Simulation summary

When In2SnBr6 (R3) is calculated with r²SCAN+rVV10, the density is 4.71 g/cm³, the energy above competing phases is 29 meV/atom and the cohesive energy is 2.83 eV/atom.
When trigonal Pb2Fe(CN)6 (lead ferrocyanide) (P-3) is calculated with r²SCAN+rVV10, the density is 4.49 g/cm³, the energy above competing phases is 206 meV/atom and the cohesive energy is 5.58 eV/atom.
When brezinaite (Cr3S4) is calculated with DFT-PBE, the formation energy is -0.71 eV per atom. Experiment gives it a formation enthalpy of -599.2 kJ/mol (brezinaite, 298.15 K).
When cubic FeO(OH) (iron oxyhydroxide) (P213) is calculated with DFT-r2SCAN, the largest altermagnetic splitting is 0.27 eV, the mean altermagnetic splitting is 0.049 eV and the lead of the best altermagnetic order over the best other is 0.2 meV per magnetic atom.
We ran DFT-PBE on rhombohedral InAg5Tm2 (R-3m) (NSP calculation) and found that its bulk modulus is 80 GPa.
We ran r²SCAN+rVV10 on orthorhombic Cu2CsCl3 (Cmcm) and found that its volume is 24.4 Å³ per atom. Experimentally, Cu2CsCl3 (Cmcm) has a volume of 26.35 Å³/atom (diffraction).
We ran r²SCAN+U on orthorhombic CrTl3O4 (Imm2) and found that its largest atomic moment is 0.79 μB, its magnetisation is 0.08 T, its size of the spin polarisation at Fermi level is 100 % and its lead of parallel spins over the best other order is 1 meV per magnetic atom.
We ran DFT-r2SCAN on rhombohedral Fe4Sr3O12 (R3m) and found that its calculated band gap is 0.86 eV.
We ran r²SCAN+rVV10 on tetragonal MoFeCoO6 (P-421m) and found that its largest atomic moment is 3.77 μB, its magnetisation is 0.00 T and its lead of parallel spins over the best other order is -126 meV per magnetic atom.
We ran r²SCAN+U on rhombohedral LiCrC2O6 (R-3) and found that its volume is 9.0 Å³ per atom.
We ran DFT-r2SCAN on CoZnGe (F-43m) and found that its shear modulus is 39 GPa and its Young's modulus is 106 GPa.
We ran DFT-r2SCAN on YIr2P2 (P3121) and found that its volume is 17.8 Å³ per atom.
We ran DFT-r2SCAN on C14 WBe2 (P63/mmc) and found that its formation energy is -0.32 eV per atom.
We ran DFT-HSE06 on cubic TlRb2PBr6 (Fm-3m) and found that its calculated least direct gap is 1.05 eV.
When hexagonal Co3ReB2 (P6/mmm) is calculated with DFT-PBE, the shear modulus is 144 GPa and the Young's modulus is 372 GPa.
When corundum-type Nb2Mg4O9 is calculated with DFT-HSE06, the formation energy is -2.84 eV per atom. When it is measured, the formation enthalpy is -4424 kJ/mol (powder, DSC heat of reaction of MgO with Nb2O5).
When GdTaO4 (P2/c) is calculated with DFT-PBE, the largest atomic moment is 6.81 μB, the magnetisation is 0.00 T and the lead of parallel spins over the best other order is -2 meV per magnetic atom. In experiments on GdTaO4 (C2/c), the saturation moment per atom is 1.147 μB (powder, saturating magnetisation at 2 K and 9 T).
When orthorhombic ThCuRbTe3 (Cmcm) (gap: HSE06, wavelength: 589, thickness: 500) is calculated with r²SCAN+rVV10 with independent particles and HSE06's gap, where absorption reaches 1 per μm (remark: by direct transitions alone, 0.47 eV above the indirect gap), the photon energy at which absorption reaches 1 per μm is 2.16 eV.
When trigonal TiCa2F6 (P-3m1) is calculated with DFT-r2SCAN, the largest atomic moment is 1.46 μB, the magnetisation is 0.20 T and the lead of parallel spins over the best other order is 0.0 meV per magnetic atom.
When orthorhombic Ba2BN2H (Cmcm) is calculated with r²SCANh, the calculated least direct gap is 2.87 eV, the density is 4.51 g/cm³ and the energy above competing phases is 38 meV/atom.
We ran DFT-r2SCAN on LiCuFe2Te4 (I-42m) and found that its formation energy is -0.26 eV per atom.
When orthorhombic ordered Hf0.5Ti0.5O2 (Pnc2) is calculated with DFT-HSE06, the calculated least direct gap is 4.86 eV.
We ran r²SCAN+U on tetragonal CrO (chromium(II) oxide) (P4/mbm) and found that its largest atomic moment is 2.98 μB, its magnetisation is 0.00 T and its lead of parallel spins over the best other order is -269 meV per magnetic atom.
We ran DFT-PBE on tetragonal Zn2Sr2Sb3As (I4mm) and found that its net magnetic moment is 0.00 μB per atom.